Simulation summary

KNi2In9 (No. 191) by r2SCAN meta-GGA -> length of lattice vector a 8.739 angstrom, length of lattice vector c 4.346 angstrom; vs observed: a = 8.791, c = 4.238 Å (293 K, diffraction)
gas-phase dissociative attachment (e + ZrCl3(O2CH) → O2CH⁻ + ZrCl3) by r2SCAN-D4//ωB97X-D3(BJ) (remark: not checked against measurements) -> 0 K thermochemical limit for the reaction 1.80 eV